Task: estimate the GFN1-xTB (tight binding) result for Ga6N5P (space group Cm, no. 8) ((001) in-plane biaxial strain of +3%).
Answer: volume per atom 15.1 Å³ per atom

Task: estimate the DFT-PBE result for FeCoSi6P6 (space group P21, no. 4).
Answer: heat of formation -0.28 eV per atom

Task: estimate the rev-vdW-DF2 result for K2CdF2Cl2 (space group P4/mmm).
Answer: volume per atom 25.7 Å³ per atom

Task: estimate the rev-vdW-DF2 result for silicon carbide (space group P3m1, no. 156) (pressurized to 0.5 GPa).
Answer: computed energy band gap 0.00 eV
In experiments on SiC (α, P63mc) at ambient pressure, the band gap is 3.1 eV (0 K).

Task: estimate the DFT (LDA) result for Rb6BiAs (space group P4/mmm, no. 123).
Answer: computed min. direct gap 0.225 eV

Task: estimate the DFT-PBE result for a sheet of MoS2 (-0.5% uniaxial strain along a shortest lattice vector).
Answer: computed energy band gap 1.71 eV

Q: What does HSE06@PBE give for GaAl5P6 (space group Cm, no. 8)?
A: The computed energy band gap is 2.29 eV.

Q: What does PET-OMat-S (machine-learned potential) give for LaCoPdSi2 (space group I-4m2, no. 119)?
A: The Hill shear modulus is 61.25 GPa, the E_Hill is 155.7 GPa, the elastic tensor component C11 is 184.4 GPa, the elastic tensor component C12 is 63.53 GPa, the elastic tensor component C13 is 88.67 GPa and the elastic tensor component C33 is 168.0 GPa.

Q: What does DFT (LDA) give for HfMoN2 (space group P-6m2, no. 187)?
A: The heat of formation is -1.27 eV per atom.

Task: estimate the PET-OMat-S (machine-learned potential) result for MoCo (space group P-6m2, no. 187).
Answer: volume per atom 13.2 Å³ per atom

Task: estimate the DFT-PBE result for NaLi2F3 (space group P2/m, no. 10) ((010) in-plane biaxial strain of +1%) (remark: doubtful).
Answer: directional harmonic mean hole mass ⟨1/m_h*⟩⁻¹ 2.669 m_e

Task: estimate the MACE-MPA-0+D3(BJ) (machine-learned potential) result for SnPtS4 (space group P3m1).
Answer: Hill shear modulus 22.75 GPa, E_Hill 59.87 GPa, elastic tensor component C11 153.1 GPa, elastic tensor component C12 56.46 GPa, elastic tensor component C13 20.90 GPa and elastic tensor component C33 57.14 GPa

Task: estimate the DFT (LDA) result for epsilon-GaTe (space group P-6m2) (remark: doubtful: the gap is so narrow that the bands may be crossed or inverted).
Answer: computed min. direct gap 0.265 eV
Measurements on GaTe (P63/mmc) find a smallest direct gap of 1.45 eV (film, optical transmission).

Q: What does PET-MAD-S 1.6 (machine-learned potential) give for ordered In0.5Ga0.5Te (space group I222, no. 23) ((001) in-plane biaxial strain of -1.5%)?
A: The strain energy is 2.101 meV atom⁻¹ and the direction-averaged in-plane stress σ_ip (positive for tension) is -0.736 GPa.

Task: estimate the PET-OMat-S (machine-learned potential) result for ordered Mg0.75Zn0.25Se (space group Pm-3m, no. 221).
Answer: bulk modulus B_0 58 GPa

Q: What does DFT-HSE06 give for a sheet of Sb6SSe2Te6?
A: The computed energy band gap is 1.17 eV.

Q: What does SevenNet-l3i5 (machine-learned potential) give for C14 Laves phase TiFe2 (space group P63/mmc, no. 194) ((0001) in-plane biaxial strain of -1.5%)?
A: The volume per atom is 12.2 Å³ per atom.
Measurements on unstrained TiFe2 (P63/mmc) find a volume of 13.00 Å³/atom (diffraction).

Task: estimate the DFT-PBEsol result for ordered Hf0.5Ti0.5N (space group P-6m2, no. 187) (+2% [1-100] uniaxial strain).
Answer: lattice constant a 3.071 Å, length of lattice vector c 5.210 Å, mass density 10.05 g/cm³, average distance from each atom to its closest neighbor 2.165 Å, shortest Hf–neighbor distance in the first coordination shell 2.213 Å and maximum first-shell bond length around hafnium 2.237 Å

Q: What does DFT (LDA) give for ordered In0.75Ga0.25Se0.75S0.25 (space group P3m1, no. 156) ((0001)-plane biaxial strain: +2%, cell clamped out of plane)?
A: The computed min. direct gap is 0.206 eV.

Q: What does DFT-PBE give for Ru6Ir (space group P-3m1, no. 164)?
A: The computed energy band gap is 0.00 eV.

Q: What does DFT-PBEsol give for HfTaNbN3 (space group I4mm, no. 107)?
A: The density of states within about 0.2 eV of the Fermi energy is 0.354 states/eV per atom, the unscreened plasma energy averaged over polarisation directions is 8.754 eV, the bare in-plane plasma frequency ω_p,ab is 10.02 eV, the c-axis unscreened plasma energy is 5.396 eV, the product of resistivity and electron mean free path, averaged over directions is 6.150 10⁻¹⁶ Ω m² and the resistivity–mean free path product in the basal plane is 4.820 10⁻¹⁶ Ω m².

Q: What does MACE-MPA-0 (machine-learned potential) give for MgZnNI (space group R3m) (at 4 GPa)?
A: The volume per atom is 16.6 Å³ per atom.

Task: estimate the SevenNet-l3i5 (machine-learned potential) result for Pb4SnS3Te2 (space group I4mm) (+3% biaxial strain in the (001) plane).
Answer: strain energy 16.84 meV atom⁻¹ and direction-averaged in-plane stress σ_ip (positive for tension) 2.804 GPa

Q: What does PET-OMAD-S (machine-learned potential) give for ordered CdSe0.5Te0.5 (space group R3m, no. 160)?
A: The lowest ω_opt(Γ) (< 0 if imaginary) is 28.14 cm⁻¹.